Calculated properties

In experiments on undoped Si (4-layer polytype, P63/mmc), the band gap is 1.2 eV (optical transmission). DFT-HSE06 gives Au substituting for Si in hexagonal diamond Si (P63/mmc) (1 in 48) (remark: doubtful) a calculated maximum gap around the Fermi energy of 0.223 eV.
M05 gives GaAl3P3Sb (P3m1) a calculated maximum gap around the Fermi energy of 1.102 eV and a calculated E<sub>gap</sub> (HOMO-LUMO) of 1.102 eV.
DFT-r2SCAN gives a neutral Mg vacancy (site 1 of 2) in Mg2Y3 (P4/mmm) (40-atom cell) an average outward displacement of the defect's nearest neighbors of -0.046 Å and a maximum host-atom displacement Δr<sub>max</sub> of 0.084 Å.
r²SCAN+D3(BJ) predicts that a neutral C vacancy (V<sub>C</sub>) (next to 2 C) in C3 Cl4 Se2 (P2<sub>1</sub>/m) (36-atom simulation cell) (remark: doubtful) has a net spin magnetisation per cell of 0.000 μ_B.
r²SCAN+rVV10 predicts that a neutral Rh vacancy (5-fold site) in Sr2Rh3PtGa4 (P-4m2) (30-atom cell) has a DOS near E<sub>F</sub> (about ±0.4 eV) of 0.422 states/eV per atom.
HISS predicts that the (11-20) surface of Au2GeSb (R-3m) (4.0 Å film) (remark: doubtful: it includes the strain energy of another functional's geometry) has a surface formation energy of 0.58 J/m^2.
PET-OMAD-S (machine-learned potential) predicts that a neutral native Mo interstitial (Mo<sub>i</sub>) in Mo1 S2 Ta1 Te2 (Pm) (pure-element reservoirs, 24-atom supercell) (remark: doubtful: it includes the strain energy of another functional's geometry) has a formation energy of 1.55 eV.
DFT-HSE06 predicts that B2 Fe1 Os2 Zr1 (Cmmm) has a net spin moment of 0.45 μ_B/atom.
DFT (LDA) gives Be1 F3 Rb1(001) (P2<sub>1</sub>2<sub>1</sub>2<sub>1</sub>) (6.3 Å thick film) a valence band maximum below the vacuum level of 7.11 eV.
DFT-HSE06 gives a neutral Te vacancy (V<sub>Te</sub>) (site 7 of 7) in ordered Mg<sub>0.125</sub>Zn<sub>0.875</sub>Se<sub>0.125</sub>Te<sub>0.875</sub> (Cm) (32-atom simulation cell) a calculated maximum gap around the Fermi energy of 2.088 eV and a calculated E<sub>gap</sub> (HOMO-LUMO) of 2.088 eV.
MACE-MPA-0 (machine-learned potential) predicts that MnRuNiGa (F-43m) has a cell volume per atom of 13.2 Å3/atom.
PBEsol+D3(BJ) gives Ag1 Ga1 Se3 Zn1(010) (Cm) (10.0 Å thick film) a valence band maximum below the vacuum level of 5.55 eV.
DFT-HSE06 gives a (0001) film of Co3Zn2Ge2 (about 13 Å thick (on the ordered crystal's own axes), with Hg for the outermost Zn) a calculated band gap of 0.00 eV.
DFT-r2SCAN predicts that a neutral Te interstitial in Y8ZnTe4Se3 (R-3m) (32-atom cell) has a DOS near E<sub>F</sub> (about ±0.4 eV) of 0.448 states/eV per atom.
DFT-r2SCAN gives a neutral Zn vacancy (V<sub>Zn</sub>) (site 3 of 3) in Au1 Sn3 Sr2 Zn4 (P-4m2) (30-atom simulation cell) a DOS near E<sub>F</sub> (about ±0.4 eV) of 0.334 states/eV per atom.
r²SCAN+rVV10 predicts that V3Te2 (Fmmm) has a DOS near E<sub>F</sub> (about ±0.4 eV) of 0.684 states/eV per atom.